{"formula": "FeO", "sg": "P21/m", "case": "start: HSE06", "xc": "spin-polarised G0W0 from HSE06 (with PBE+U's spin-orbit coupling added)", "band gap by G0W0 from HSE06 with spin-orbit coupling [eV]": 1.61, "splitting of the conduction edge between the spins by G0W0 from HSE06 with spin-orbit coupling [eV]": 0.00, "margin from the conduction edge up to the lowest empty d level by G0W0 from HSE06 with spin-orbit coupling [eV]": 2.23}
{"formula": "Li3Tc2O8", "sg": "R-3m", "xc": "PBE", "density [g/cm³]": 3.54, "energy above competing phases [meV/atom]": 96, "cohesive energy [eV/atom]": 5.02, "states at Fermi level [per eV per atom]": 0.47}
{"formula": "NaW2O6", "sg": "P4/m", "xc": "r²SCAN+U", "density [g/cm³]": 7.04, "energy above competing phases [meV/atom]": 16, "states at Fermi level [per eV per atom]": 0.11}
{"formula": "triclinic NiV2O6", "experimental value": "volume = 10.88 Å³/atom (diffraction)", "xc": "r²SCAN+U", "volume [Å³/atom]": 11}
{"formula": "BaGdThAs3", "sg": "P3m1", "case": "compare: mixture", "xc": "LDA against the same mixture", "energy in LDA above the mixture of its competing phases [meV per atom]": 41}
{"formula": "NaFeF3", "sg": "R-3, #148", "xc": "PBE", "formation energy [eV/atom]": -2.2}
{"formula": "Cu2TcO4Cl3", "sg": "C2, #5", "xc": "r²SCAN", "density [g/cm³]": 3.03, "energy above competing phases [meV/atom]": 72, "cohesive energy [eV/atom]": 3.93}
{"formula": "Bi4Ti3O12", "sg": "Pc", "experimental value": "Bi4Ti3O12 (Fmmm): volume = 12.97 Å³/atom (diffraction)", "xc": "r²SCAN", "volume [Å³/atom]": 13}
{"formula": "MnUF6", "sg": "Fm-3m, #225", "case": "gap: HSE06, wavelength: 589, thickness: 500", "xc": "r²SCAN+U with independent particles and HSE06's gap", "electronic permittivity by independent particles": 2.07}
{"formula": "LiAl(SO4)2", "sg": "P1, #1", "xc": "r²SCAN", "formation energy [eV/atom]": -2.0}
{"formula": "Re3OsN", "sg": "P63mc, #186", "xc": "r²SCAN", "shear modulus [GPa]": 236, "Young's modulus [GPa]": 594}
{"formula": "Rb2VO3", "sg": "Cmcm, #63", "xc": "r²SCAN+U", "density [g/cm³]": 3.71, "energy above competing phases [meV/atom]": 64}
{"formula": "AgAuHgP2", "sg": "Cmcm, #63", "xc": "r²SCAN with spin-orbit coupling", "spin splitting at the valence edge in r2SCAN [meV]": 0.000, "Rashba coefficient of the valence edge in r2SCAN [eV Å]": 0.00, "spin splitting at the conduction edge in r2SCAN [meV]": 0.000, "Rashba coefficient of the conduction edge in r2SCAN [eV Å]": 0.00, "valley splitting of the valence edge in r2SCAN [meV]": 0.000}
{"formula": "CaY2HfO6", "sg": "R3, #146", "xc": "HSE06", "computed band gap [eV]": 6.4}
{"formula": "Gd4Pt3Tl4", "sg": "P-43m, #215", "xc": "r²SCAN", "bulk modulus [GPa]": 64}
{"formula": "ZnBeGe2N4", "sg": "Pm", "xc": "r²SCANh", "computed band gap [eV]": 3.2}